tetragonal SiO2 (space group #119); SevenNet-l3i5 (machine-learned potential); mean atomic volume: 21.4 A^3/atom; vs experiment: SiO2 (P3221): volume 12.55 Å³/atom (diffraction)
cubic aluminum nitride (AlN) (space group #216), -1.6% (001) biaxial strain; MEAM (force field); mean atomic volume: 10.3 A^3/atom; vs experiment: unstrained AlN (P63mc): volume 10.43 Å³/atom (diffraction)
rhombohedral gallium aluminum oxide (GaAlO3) (space group #161), +0.75% (0001) biaxial strain; PBEsol; mean atomic volume: 9.2 A^3/atom
cubic Eu-Au-Sn compound EuAu2Sn (space group #225), -1.2% (110) biaxial strain; MACE-MPA-0 (machine-learned potential); mean atomic volume: 23.1 A^3/atom
In6P3As2Sb (space group P-4m2), -3.6% uniaxial strain along [110]; PBEsol; mean atomic volume: 27.5 A^3/atom
Li2SrSiO4 (space group P3121), at 10 GPa; rigid-ion Morse (force field); mean atomic volume: 10.8 A^3/atom
rhombohedral Ba2NI (space group #166); PBEsol; mean atomic volume: 31.1 A^3/atom
orthorhombic molybdenum vanadium selenide (Mo3VSe8) (space group #25); PBE+D3(BJ); mean atomic volume: 19.4 A^3/atom
zinc-blende SiGe (space group F-43m); LAK; mean atomic volume: 22.1 A^3/atom
alpha-Sr3P2O8 (space group #166); PBEsol; mean atomic volume: 12.7 A^3/atom; vs experiment: volume 12.76 Å³/atom (300 K, diffraction)
rhombohedral ordered BiSbSe0.5Te2.5 (space group #160), -1.5% (0001) biaxial strain; MACE-MPA-0+D3(BJ) (machine-learned potential); mean atomic volume: 31.5 A^3/atom
MgLi2 (space group Fd-3m); PBEsol; mean atomic volume: 19.6 A^3/atom